Formula & Space group & System & Method & Atomic volume [A^3/atom] & measured \\
\hline
tetragonal dipotassium telluride (K2Te) & P4/nmm & - & DFT (PBEsol) & 40.6 & K2Te (Fm-3m): volume 46.50 Å³/atom (diffraction) \\
BaZnO2 & P3121 & - & r²SCAN+rVV10 & 16.6 & volume 17.00 Å³/atom (diffraction) \\
tetragonal Rb3AgBr2 & I4/mmm & - & MS0 & 44.2 & - \\
cinnabar CdTe & P3121 & +2.4% biaxial strain in the (10-10) plane & r2SCAN meta-GGA & 32.2 & unstrained CdTe (F-43m): volume 34.01 Å³/atom (diffraction) \\
rhombohedral HfW2Si2C5 & R3m & - & r2SCAN meta-GGA & 12.4 & - \\
cubic ScHfMo4 & F-43m & at 2.5 GPa & HISS & 17.5 & - \\
NiO & P42/mmc & - & PET-OMAD-S (machine-learned potential) & 9.5 & NiO (Fm-3m): volume 9.12 Å³/atom (diffraction) \\
tetragonal Ba2SrZn & P4/mmm & - & WC & 43.4 & - \\
monoclinic LiO8 & C2 & - & PET-OMAD-S (machine-learned potential) & 10.7 & - \\
orthorhombic RbNa2AgO2 & Pnnm & - & r2SCAN meta-GGA & 18.9 & - \\
BaCaZn2Ge2 & P-3m1 & - & r2SCAN meta-GGA & 24.4 & - \\
Be3Hg2ZnS6 & P3m1 & -1.2% biaxial strain in the (0001) plane & r2SCAN meta-GGA & 18.4 & - \\
MgHgS2 & P-4m2 & - & DFT (PBEsol) & 23.9 & - \\
rhombohedral Ba2AgP & R3m & - & PET-MAD-S 1.6+D3(BJ) (machine-learned potential) & 37.3 & - \\
trigonal SrRuTeO6 & P312 & - & TPSSh & 14.4 & - \\
orthorhombic Zr2InB2 & Cmmm & - & r²SCAN+SOC & 15.3 & - \\
tetragonal SrIrFeB2 & I-4m2 & - & DFT (PBEsol) & 15.0 & - \\
tetragonal sodium metagallate (NaGaO2) & I-42d & under biaxial strain of -1% in the (100) plane & PET-OMat-S (machine-learned potential) & 13.4 & unstrained NaGaO2 (Pna21): volume 13.12 Å³/atom (diffraction) \\
triclinic In2LuAlSe5S & P1 & - & DFT (PBEsol) & 23.7 & - \\
orthorhombic Pb3Ge2Sn & Imm2 & - & DFT-LDA & 31.1 & - \\
rhombohedral SrCaTe2 & R3m & - & PET-OMat-S (machine-learned potential) & 35.6 & - \\
tetragonal YCuOSe & P4/nmm & at 7.5 GPa & SevenNet-l3i5 (machine-learned potential) & 15.5 & - \\
SrMgAg2 & R-3m & - & MACE-MPA-0 (machine-learned potential) & 26.9 & - \\
monoclinic aluminium orthophosphate (AlPO4) & P21 & under biaxial strain of +1.2% in the (001) plane & DFT (PBEsol) & 16.1 & unstrained AlPO4 (P3121): volume 12.86 Å³/atom (diffraction) \\